DFT results

At the PBEsol level, a Ta2AsP(0 1 0) slab (space group No. 44) (3.4 Å thick film) shows a valence band maximum below the vacuum level of 4.90 eV. According to r²SCAN, In2AlAsSb2 (space group No. 22) has a mean atomic volume of 24.6 Å^3/atom. According to PBEsol, a MnP-type nickel monosilicide(1 0 0) slab (7.6 Å thick film) has a mean nearest-neighbour (NN) spacing of 2.263 Å, a geometric slab thickness excluding atomic radii of 6.628 Å and a min. internuclear distance of 2.230 Å. According to PBEsol, a Pb4SnSe5(1 1 0) slab (space group No. 139) (6.1 Å thick film) has an E_vac − E_CBM of 3.25 eV. According to PBE, WCu5 (space group No. 182) has an electronic DOS in a window of about ±0.4 eV centered on the Fermi energy of 0.692 states/eV per atom, a Hill shear modulus of 46.24 GPa, an E_Hill of 127.0 GPa, an elastic constant C11 of 254.5 GPa, an elastic constant C12 of 150.3 GPa and an elastic constant C13 of 107.7 GPa. According to PBEsol, the (0 1 0) surface plane of lanthanum tantalate (LaTaO4) (space group No. 36) (14.7 Å thick film) has a mean nearest-neighbour (NN) spacing of 2.020 Å, a geometric slab thickness excluding atomic radii of 12.98 Å and a min. internuclear distance of 1.874 Å. At the HSE06@PBE level, the (11-20) surface plane of thallium arsenic selenide (Tl3AsSe3) (space group No. 160) (9.7 Å thick film) shows an E_vac − E_CBM of 3.39 eV. According to PBEsol, neutral antisite Sn on the Si sublattice (Sn_Si) in SnSi3C4 (space group No. 215) (vs. pure elements, 64 atoms/cell) (remark: doubtful: it includes the strain energy of another functional's geometry) has a formation energy of 2.28 eV. According to PBE+D3(BJ), a 2D sheet of MoSSe (space group No. 164) (2 monolayers) has an energy of cleavage of 0.53 J m-2. According to optB88-vdW, an YHg(1 1 0) slab (space group No. 221) (13.0 Å thick film) (remark: doubtful: it includes the strain energy of another functional's geometry) has a surface energy of 1.04 J m-2. According to PBE+D3(BJ), a 2D sheet of trigonal antimony triiodide (3 monolayers) has an energy of cleavage of 0.22 J m-2. According to PBE, a GeSiN2O(0 1 0) slab (space group No. 9) (8.5 Å thick film) has a mean nearest-neighbour (NN) spacing of 1.694 Å, a geometric slab thickness excluding atomic radii of 7.191 Å and a min. internuclear distance of 1.623 Å. According to PBE, the (1 1 0) surface plane of niobium arsenide (NbAs) (space group No. 109) (6.1 Å thick film) has an electron work function of 3.81 eV. At the PBEsol level, MgZnCd4O6 (space group Cm) shows a density ρ of 6.015 g/cc, a mean nearest-neighbour (NN) spacing of 2.044 Å, a length of lattice vector a of 6.076 Å, a b-axis length of 10.53 Å, a lattice constant c of 5.481 Å and a lattice parameter β (conventional cell) of 90.07 °. At the LDA+U level, CoTiO3 (space group R-3) shows a highest spin moment of any atom of 2.660 μB. When it is measured, the ordered moment is 3.08 μB (for Co, at 1.5 K, by neutron diffraction, on a powder). At the PBEsol level, a neutral vacant N site (Va_N) (site 1 of 3) in In3AlN3P (space group No. 6) (supercell size: 32 atoms) shows an average nearest-neighbor outward relaxation at the defect site of 0.210 Å and a greatest distance moved by any host atom of 0.521 Å.